1T-titanium(IV) telluride by B3LYP (remark: it relaxed far from the starting structure) -> calculated band gap 0.00 eV; vs measured: band gap 0 eV (metallic, no gap)
monoclinic dibismuth trimolybdenum dodecaoxide (space group P2₁/c), r²SCAN-relaxed geometry by G₀W₀@PBE -> calculated band gap 4.10 eV; vs measured: band gap 2.88 eV
delta-MoN (space group P63mc) by PBEsol -> calculated band gap 0.00 eV; vs measured: band gap 0 eV (hexagonal, ordered, a metal, no gap)
monoclinic Bi2 Cd1 S4 (space group C2/m), structure relaxed with r2SCAN+rVV10 by r2SCAN with spin-orbit coupling -> calculated band gap 1.19 eV